DFT results

ZrSe2 [P-3m1], under uniaxial strain of +2% in the [1-100] direction by MACE-MPA-0+D3(BJ) (machine-learned potential) (remark: without LO-TO splitting) => highest phonon wavenumber at q = 0 (without LO–TO splitting) 224 cm^-1
AlB2-type VB2 [P6/mmm] by r²SCAN (remark: without LO-TO splitting) => highest phonon wavenumber at q = 0 (without LO–TO splitting) 937 cm^-1
anti-litharge CuI, under uniaxial strain of +1% in the [110] direction by PBE+D3(BJ) (remark: without LO-TO splitting) => highest phonon wavenumber at q = 0 (without LO–TO splitting) 159 cm^-1 [lab value: unstrained CuI (F-43m): highest zone-centre phonon = 126 cm⁻¹ (300 K, inelastic neutron scattering)]
In2Cu2S3Se [C2], under uniaxial strain of -0.5% in the [010] direction by GGA-PBEsol (remark: without LO-TO splitting) => highest phonon wavenumber at q = 0 (without LO–TO splitting) 312 cm^-1
PtNiCu2 [C2/m] by PET-OMat-S (machine-learned potential) (remark: without LO-TO splitting) => highest phonon wavenumber at q = 0 (without LO–TO splitting) 252 cm^-1
Zn2AsBr [R3m], +0.75% [0001]/[1-100] shear strain by optB88-vdW (remark: without LO-TO splitting) => highest phonon wavenumber at q = 0 (without LO–TO splitting) 265 cm^-1
NaNO2 [Imm2], under uniaxial strain of +2% in the [010] direction by GGA-PBE (remark: without LO-TO splitting) => highest phonon wavenumber at q = 0 (without LO–TO splitting) 1314 cm^-1 [lab value: unstrained NaNO2 (ferroelectric, Imm2): highest zone-centre phonon = 1320 cm⁻¹ (298 K, nu1 internal mode, A1; only TO frequencies listed)]
TiSrO3 [P4mm] by revPBE+U (remark: without LO-TO splitting) => highest phonon wavenumber at q = 0 (without LO–TO splitting) 512 cm^-1 [lab value: TiSrO3 (cubic perovskite, Pm-3m): highest zone-centre phonon = 546.1 cm⁻¹ (single crystal, 300 K, FTIR reflectivity)]
PbCdSSe [R3m], at the lattice parameters of MgPbSSe by AM05 (remark: without LO-TO splitting) => highest phonon wavenumber at q = 0 (without LO–TO splitting) 215 cm^-1
SnCs2I6 double perovskite by DFT-LDA (remark: without LO-TO splitting) => highest phonon wavenumber at q = 0 (without LO–TO splitting) 168 cm^-1
gray antimony (Sb), -2% (0001) biaxial strain by GGA-PBEsol (remark: without LO-TO splitting) => highest phonon wavenumber at q = 0 (without LO–TO splitting) 134 cm^-1 [lab value: unstrained Sb (R-3m): highest zone-centre phonon = 150.8 cm⁻¹ (single crystal, 290 K, femtosecond pump-probe reflectivity)]
NiAs2 [C2/c], under uniaxial strain of +1% in the [001] direction by GGA-PBEsol (remark: without LO-TO splitting) => highest phonon wavenumber at q = 0 (without LO–TO splitting) 317 cm^-1